With GGA-PBEsol, we obtain for RhNiCuGa (F-43m) a wavenumber of the lowest-lying optical phonon at the Brillouin zone centre (negative if imaginary) of 184.6 cm-1. Calculations on Ca3CoC4 (C2/m) (+1% biaxial strain in the (100) plane, other dimensions held) with PBEsol+DMFT yield a theoretical band gap of 0.00 eV. With r²SCAN, we obtain for MgGeZn2S2O2 (Pmm2) an electron band mass of 0.57 m0. With GGA-PBEsol, we obtain for ScAuGe (P63mc) (remark: doubtful) a ρab (phonon-limited, 300 K) of 39.84 μΩ-cm, a c-axis ρe-ph at 300 K of 112.0 μΩ-cm, a λ of 0.276 and an average distance an electron travels between collisions at 300 K of 52.87 nm. In experiments on it, the resistivity is 60 μΩ cm (polycrystal, 300 K). With GGA-PBEsol, we obtain for Ta2VCN2 (Pm) a wavenumber of the lowest-lying optical phonon at the Brillouin zone centre (negative if imaginary) of 130.6 cm-1, a λ of 0.365 and an average distance an electron travels between collisions at 300 K of 7.207 nm. Calculations on BaAu5 (F-43m) with r²SCAN yield a calculated density of 14.41 g/cm^3, an average nearest-neighbour interatomic distance of 2.987 angstrom, an a of 8.027 angstrom and a mean Ba-site bond distance (CN = 16) of 3.367 angstrom. Calculations on WNi3In2 (P4/mmm) with HSE06 yield a V/N of 14.3 A^3/atom. Calculations on MgZn2STeSe (C2) with GGA-PBEsol yield a wavenumber of the lowest-lying optical phonon at the Brillouin zone centre (negative if imaginary) of 54.25 cm-1, a mean clamped-ion dielectric constant of 6.667 and a directionally averaged long-wavelength refractive index of 2.582. Calculations on MgGdPtGe2 (I-4m2) with PET-OMat-S (machine-learned potential) yield an arithmetic mean of the Voigt and Reuss shear moduli of 42.93 GPa, a Hill Young's modulus EH of 111.2 GPa, a stiffness matrix element C11 of 139.0 GPa, a stiffness matrix element C12 of 55.40 GPa, a stiffness matrix element C13 of 69.56 GPa and a stiffness matrix element C33 of 149.2 GPa. Calculations on CaAu2In (Fm-3m) with GGA-PBEsol yield a V/N of 20.6 A^3/atom. Calculations on Au2ZnSnSe3S (Cm) with BEEF-vdW yield a V/N of 26.8 A^3/atom. With GGA-PBEsol, we obtain for Sc2Cd (Cmcm) (on the lattice of Sc2Zn) a wavenumber of the lowest-lying optical phonon at the Brillouin zone centre (negative if imaginary) of 46.72 cm-1. With GGA-PBEsol, we obtain for CoCN2 (P63/mmc) ((0001)-plane biaxial strain: -3%) (remark: without LO-TO splitting) a top zone-centre optical mode of 1930 cm-1. With LDA, we obtain for Ga2Al5P4Sb3 (R3m) ((11-20)-plane biaxial strain: +4.5%) a V/N of 24.9 A^3/atom. With r²SCAN, we obtain for MgBeZn2Se4 (R3m) (constrained to the MgBeZn2S4 lattice) (remark: without LO-TO splitting) a top zone-centre optical mode of 602 cm-1. Calculations on CdS (P63mc) (at 3 GPa) with EV93 yield a theoretical band gap of 2.02 eV. In experiments on CdS (phase not stated) at ambient pressure, the band gap is 2.42 eV (direct, bulk).